Simulation summary

When Ti4IrCo (space group P4/mmm) is calculated with DFT-PBEsol, the volume per atom is 14.4 Å³ per atom.
When orthorhombic SSeZr (space group Imma) is calculated with DFT-PBEsol, the volume per atom is 23.8 Å³ per atom.
We ran DFT-r2SCAN on orthorhombic NbPtSi (space group Pnma) and found that its volume per atom is 15.2 Å³ per atom. When NbPtSi (Pnma) is measured, the volume is 15.00 Å³/atom (diffraction).
When Lu4SnGeTe2 (space group I-4) is calculated with OFR2, the volume per atom is 36.5 Å³ per atom.